Task: estimate the sX-LDA result for C10H10Br2N2Pd (space group C2/m) (-3% biaxial strain in the (100) plane).
Answer: calculated direct gap E_g,dir 3.471 eV

Task: estimate the HISS result for Lu2Cu2SrPbTe6 (space group Amm2).
Answer: calculated direct gap E_g,dir 1.941 eV

Q: What does r²SCANh give for ZrS2 (space group Fd-3m)?
A: The calculated direct gap E_g,dir is 1.295 eV.

Q: What does TPSS give for Ga3Al2P4As (space group R3m) (+1.5% biaxial strain in the (0001) plane, other dimensions held)?
A: The calculated direct gap E_g,dir is 1.391 eV.

Task: estimate the HSE06 result for Sr2CoNbO6 (space group Fm-3m).
Answer: calculated direct gap E_g,dir 3.709 eV

Task: estimate the PBEsol result for MoO3-II (+1.5% uniaxial strain along [100]).
Answer: calculated direct gap E_g,dir 2.882 eV
As measured, MoO3 (orthorhombic alpha-MoO3, Pnma) has a smallest direct gap of 3.2 eV (nanostructure, diffuse reflectance spectroscopy).

Q: What does vdW-DF give for In4GaScSb6 (space group Pmm2)?
A: The calculated direct gap E_g,dir is 0.233 eV.

Q: What does revTPSS give for Rb2PdBrCl2I (space group Amm2)?
A: The calculated direct gap E_g,dir is 1.340 eV.